Calculated properties

monoclinic NbO₂ (niobium oxide) in C2/m by DFT-PBEsol -> volume 13.3 Å³ per atom; vs experimental value: NbO2 (I41/a): volume = 11.68 Å³/atom (diffraction)
rhombohedral Mn₂Te₃ (manganese telluride) in R-3c, biaxially strained by -0.8% in the (0001) plane by DFT-r2SCAN -> density of states within about 0.2 eV of the Fermi level 0.578 states/eV per atom, largest spin moment on one atom 3.472 μB